Task: estimate the r²SCAN result for cubic ZrAl3.
Answer: G 75 GPa and modulus of elasticity in tension 184 GPa
As measured, ZrAl3 (phase not stated) has a Young's modulus of 196 GPa (phase of the measured sample not explicitly stated).

Q: What does r²SCAN give for Ti6IrNbO16 (space group C2/m)?
A: The G is 107 GPa and the modulus of elasticity in tension is 280 GPa.

Task: estimate the r²SCAN result for V3Be7Si2 (space group R3m).
Answer: G 153 GPa and modulus of elasticity in tension 351 GPa

Task: estimate the r²SCAN+U result for ZnBeFe2Si2O8 (space group R3).
Answer: G 41 GPa and modulus of elasticity in tension 112 GPa

Q: What does r²SCAN give for ZnBeTe2 (space group I-42d)?
A: The G is 33 GPa and the modulus of elasticity in tension is 82 GPa.

Task: estimate the r²SCAN+rVV10 result for ordered Al2Ge0.5Si0.5Te (space group I-42m).
Answer: G 33 GPa and modulus of elasticity in tension 84 GPa

Task: estimate the r²SCAN result for Sr2InIrO6 (space group C2/m).
Answer: G 54 GPa and modulus of elasticity in tension 145 GPa

Task: estimate the r²SCAN result for AuAlSeS (space group R3m).
Answer: G 27 GPa and modulus of elasticity in tension 72 GPa

Q: What does r²SCAN+rVV10 give for ZnGe4P2 (space group I4_1/amd)?
A: The G is 53 GPa and the modulus of elasticity in tension is 130 GPa.

Q: What does r²SCAN+U give for BaLaTaVO6 (space group Pc)?
A: The G is 74.6 GPa and the modulus of elasticity in tension is 192 GPa.

Task: estimate the GGA-PBEsol result for Na2(CO2)(C2O4) (space group C2/c).
Answer: G 6 GPa and modulus of elasticity in tension 16 GPa

Task: estimate the r²SCAN+D4 result for Ti2Al2C (space group P-3m1).
Answer: G 101 GPa and modulus of elasticity in tension 242 GPa

Task: estimate the r²SCAN result for BaAg9 (space group P-31m).
Answer: G 10 GPa and modulus of elasticity in tension 29 GPa

Task: estimate the r²SCAN+rVV10 result for CdZnAsI (space group Pna2_1).
Answer: G 13 GPa and modulus of elasticity in tension 34 GPa

Q: What does r²SCAN give for coesite (SiO2)?
A: The G is 62 GPa and the modulus of elasticity in tension is 156 GPa.
Experimentally, it has a shear modulus of 60.2 GPa (polycrystal) and a Young's modulus of 157.06 GPa (coesite, 298 K, isotropic aggregate average from single-crystal elastic constants).

Q: What does r²SCAN give for Ca2Sc4SiSe5 (space group P2/m)?
A: The G is 49 GPa and the modulus of elasticity in tension is 120 GPa.